First-principles data

SbO₂ (P4₂/mnm) by GGA-PBE => density of states within about 0.2 eV of the Fermi energy 0.334 states/eV per atom, energy per atom referenced to the C2/c structure 119.7 meV/atom
TiNbN2 (C2/m) by vdW-DF-cx => density of states within about 0.2 eV of the Fermi energy 0.415 states/eV per atom
CoPdTe4 (P2/m), -1.6% biaxial strain in the (001) plane by GGA-PBE => density of states within about 0.2 eV of the Fermi energy 0.401 states/eV per atom
Sr2NbZrO6 (P4/mmm) by GGA-PBE => density of states within about 0.2 eV of the Fermi energy 0.245 states/eV per atom
Pt3Al (Pm-3m), +1.5% uniaxial strain along [110] by RPBE => density of states within about 0.2 eV of the Fermi energy 0.674 states/eV per atom, mean Fermi speed 3.871 10⁵ m/s
PbFe₂SnO₆ (P4/mmm), 6 GPa by GGA-PBEsol => density of states within about 0.2 eV of the Fermi energy 0.439 states/eV per atom, maximum local spin moment 2.661 μB
alpha-MnTe (P63/mmc) by GGA-PBE (remark: doubtful) => density of states within about 0.2 eV of the Fermi energy 0.124 states/eV per atom
Zr₃Sn (Fm3̄m) by PBE+SOC => density of states within about 0.2 eV of the Fermi energy 1.446 states/eV per atom, mean Fermi speed 2.238 10⁵ m/s
SiSn (P6₃/mmc) by GGA-PBE => density of states within about 0.2 eV of the Fermi energy 0.522 states/eV per atom, mean Fermi speed 9.463 10⁵ m/s, energy per atom referenced to the P2/c structure 104.8 meV/atom
face-centered cubic Ni by r²SCAN => density of states within about 0.2 eV of the Fermi energy 1.228 states/eV per atom, mean Fermi speed 3.569 10⁵ m/s, spin polarization near E_F -76.89 %, maximum local spin moment 0.814 μB; vs lab value: ordered moment = 0.62 μB (for Ni, neutron scattering)
ZrTiSe₃Te, ultrathin sheet by GGA-PBEsol => density of states within about 0.2 eV of the Fermi energy 0.265 states/eV per atom
CoNi₃Si₄ (Pm) by r²SCAN => density of states within about 0.2 eV of the Fermi energy 0.259 states/eV per atom
MnCoPd3Ni3 (P-4m2), -3% biaxial strain in the (001) plane by r²SCAN => density of states within about 0.2 eV of the Fermi energy 0.666 states/eV per atom, spin polarization near E_F -58.74 %, maximum local spin moment 3.986 μB, ΔE vs. the undeformed cell 21.57 meV/atom, mean biaxial stress (tension positive) -9.369 GPa
Pb2HfRuO6 (P4/mmm) by GGA-PBEsol => density of states within about 0.2 eV of the Fermi energy 0.476 states/eV per atom
Sb₂RuCoO₆ (P4mm), 1 GPa by LDA+U => density of states within about 0.2 eV of the Fermi energy 0.516 states/eV per atom, spin polarization near E_F -53.07 %, maximum local spin moment 2.772 μB
Co₂CuPtAl₄ (P1), under uniaxial strain of +0.8% in the [001] direction by GGA-PBEsol => density of states within about 0.2 eV of the Fermi energy 0.686 states/eV per atom, ΔE vs. the undeformed cell 0.461 meV/atom, longitudinal stress in uniaxial tension (+) or compression (−) 1.474 GPa
AgAl (Pm) by GGA-PBEsol => density of states within about 0.2 eV of the Fermi energy 0.282 states/eV per atom
TiTaVSi₆ (P2) by GGA-PBEsol => density of states within about 0.2 eV of the Fermi energy 0.293 states/eV per atom
PtCo2Ni (P3m1) by r²SCAN => density of states within about 0.2 eV of the Fermi energy 0.728 states/eV per atom, mean Fermi speed 4.236 10⁵ m/s, spin polarization near E_F -58.26 %, maximum local spin moment 1.963 μB
Ti2ZrMoC4 (C2/m), -0.5% biaxial strain in the (001) plane by GGA-PBE => density of states within about 0.2 eV of the Fermi energy 0.344 states/eV per atom, ΔE vs. the undeformed cell 1.082 meV/atom, mean biaxial stress (tension positive) -2.960 GPa
NbTiC₂ (P4/mmm) by GGA-PBE => density of states within about 0.2 eV of the Fermi energy 0.326 states/eV per atom, mean Fermi speed 6.319 10⁵ m/s, ħω_p (directional average) 5.842 eV, in-plane Drude plasma frequency 5.792 eV, free-carrier plasma energy in the c direction 5.942 eV, orientation-averaged ρλ product 9.679 10⁻¹⁶ Ω m²
Li6CS (P-6m2), +3% biaxial strain in the (0001) plane by AM05 => density of states within about 0.2 eV of the Fermi energy 0.101 states/eV per atom, ΔE vs. the undeformed cell 7.249 meV/atom, mean biaxial stress (tension positive) 2.999 GPa
TiCr₃Al₂C₂ (P3m1), under uniaxial strain of +1% in the [112̄0] direction by GGA-PBEsol => density of states within about 0.2 eV of the Fermi energy 0.598 states/eV per atom, ΔE vs. the undeformed cell 1.072 meV/atom, longitudinal stress in uniaxial tension (+) or compression (−) 3.081 GPa
BaMnAu₂ (P4/mmm) by GGA-PBEsol => density of states within about 0.2 eV of the Fermi energy 0.663 states/eV per atom, mean Fermi speed 4.821 10⁵ m/s, spin polarization near E_F -42.84 %, maximum local spin moment 3.962 μB
In₂NAs (P3m1), (101̄0) in-plane biaxial strain of -1.5% by GGA-PBEsol => density of states within about 0.2 eV of the Fermi energy 0.181 states/eV per atom, ΔE vs. the undeformed cell 3.874 meV/atom, mean biaxial stress (tension positive) -1.850 GPa
Hf₂PdH₂ (I4/mmm) by LDA => density of states within about 0.2 eV of the Fermi energy 0.683 states/eV per atom
TaNbMo2 (P2/m), +2.4% uniaxial strain along [100] by LDA (VWN) => density of states within about 0.2 eV of the Fermi energy 0.640 states/eV per atom, mean Fermi speed 6.234 10⁵ m/s
MoReTe₄ (Cm) by r2SCAN+rVV10 => density of states within about 0.2 eV of the Fermi energy 0.383 states/eV per atom
B2 NiAl, 4 GPa by PBE+D2 => density of states within about 0.2 eV of the Fermi energy 0.402 states/eV per atom, mean Fermi speed 7.492 10⁵ m/s
Si₅C₃Ge₂ (I4̄m2), (001) in-plane biaxial strain of -1.5% by GGA-PBEsol => density of states within about 0.2 eV of the Fermi energy 0.234 states/eV per atom, ΔE vs. the undeformed cell 3.876 meV/atom, mean biaxial stress (tension positive) -3.189 GPa
La2Al2I (P63/mmc), on the lattice of La2Ru2I by r2SCAN+rVV10 => density of states within about 0.2 eV of the Fermi energy 0.364 states/eV per atom
InGaNAs (P3m1) by SCAN => density of states within about 0.2 eV of the Fermi energy 0.276 states/eV per atom